First-principles data

Measurements on BN (F-43m) find a bulk modulus of 400 GPa (zinc blende, 300 K).
Q: What does LDA give for cubic boron nitride?
A: The incompressibility is 403 GPa.

Q: What does r²SCAN give for rhombohedral TlPbO3 (space group R-3)?
A: The incompressibility is 113 GPa.

Task: estimate the r²SCAN result for K2AuP (space group Cmcm).
Answer: incompressibility 25 GPa

Task: estimate the r²SCAN result for LiZr4N5 (space group I4/m).
Answer: incompressibility 230 GPa

Task: estimate the r2SCAN+rVV10 result for cubic Sc2Cd2O (space group Fd-3m).
Answer: incompressibility 85 GPa

Task: estimate the r2SCAN+U result for triclinic Tm2Mo2O7 (space group P1).
Answer: incompressibility 160 GPa

Q: What does r²SCAN give for orthorhombic SrCo2Al9 (space group Cmc2_1)?
A: The incompressibility is 91 GPa.

Task: estimate the r²SCAN result for Ni3Sn-type Ti3In.
Answer: incompressibility 116 GPa

Task: estimate the r²SCAN result for cubic Sc3AlO (space group Pm-3m).
Answer: incompressibility 109 GPa

Measurements on Si3N4 (P63/m) find a bulk modulus of 270 GPa (equation of state).
Q: What does r²SCAN give for beta-Si3N4 (space group P63/m)?
A: The incompressibility is 255 GPa.

Q: What does r2SCAN+U give for tetragonal CrTiNbO6 (space group P-42_1m)?
A: The incompressibility is 229 GPa.

Task: estimate the r²SCAN result for rhombohedral BaGaSnH (space group R3m).
Answer: incompressibility 40 GPa

Q: What does r²SCAN give for tetragonal Au4Be3 (space group I4/mmm)?
A: The incompressibility is 155 GPa.

Task: estimate the r²SCAN result for monoclinic Ba2BiAlTe3Se2 (space group P2_1/c).
Answer: incompressibility 26 GPa

Task: estimate the r²SCAN result for monoclinic Ca2BiNbO6 (space group P2_1/c).
Answer: incompressibility 139 GPa

Task: estimate the r²SCAN result for hexagonal WRe3C2 (space group P-6m2).
Answer: incompressibility 409 GPa